First-principles data

crystal	symmetry	theory	average volume per atom [Å3/atom]	experiment
Ni₂Ti₃V	Fd3̄m, no. 227	DFT (PBE)	14.4	-
GeO2	C2/c	DFT (PBE)	16.6	GeO2 (P42/mnm): volume 9.23 Å³/atom (diffraction)